1. NaBiTi2O6 [C2/c]: PBEsol computed band-gap energy 3.10 eV; vs lab value: Bi0.5Na0.5TiO3 (rhombohedral perovskite, R3c): band gap = 3.3 eV
2. SrB6 [Pm-3m, #221]: optB88-vdW computed band-gap energy 0.00 eV; vs lab value: band gap = 1.15 eV (cubic hexaboride, single crystal, ARPES)
3. Co6NiGe4 [P3m1, #156]: PBEsol+SOC computed band-gap energy 0.00 eV
4. IrPbTe4 [P2/m, #10]: HSE06 computed band-gap energy 0.00 eV
5. TiCuAg3Al [Amm2, #38]: r2SCAN computed band-gap energy 0.00 eV
6. Ba2CuAgSb2 [P-6m2], +2% uniaxial strain along [11-20], other dimensions held: WC computed band-gap energy 0.00 eV
7. TiRuBr6 [P-31m, #162], (0001) biaxial strain, ε = +1%: HSE06 computed band-gap energy 1.43 eV
8. SrSbAsO6 [P312, #149]: r2SCAN computed band-gap energy 3.84 eV
9. C6Cl4S4 [P21/c, #14], ε_[001] = +2.4%, uniaxial: HSE06+D3(BJ) computed band-gap energy 2.02 eV
10. TeSe3O [P1], +1.5% biaxial strain in the (001) plane: DD-r2SCANH computed band-gap energy 1.72 eV
11. LaAgAsF [P4/nmm]: LAK computed band-gap energy 0.39 eV
12. HfAg4Zn [F-43m, #216]: HSE06 computed band-gap energy 0.00 eV
13. LaVS4 [I41/a, #88]: TASK computed band-gap energy 1.20 eV
14. Mo3GeSi5 [I4mm, #107], (110) biaxial strain, ε = +2%: SCAN computed band-gap energy 0.00 eV
15. Pb2Cd2SnSe5 [P-1], at 4 GPa: HSE06 computed band-gap energy 0.73 eV
16. Ba2MnB2O6 [C2/m, #12], spin polarization neglected: PBEsol computed band-gap energy 0.00 eV